DFT results

Crystal  Symmetry  Functional  Calculated electronic band gap [eV]  lab value
ordered Mg0.5Zn0.5O  #123  WC  1.6  Mg0.5Zn0.5O (alloy, P63mc): band gap 4.5 eV (film)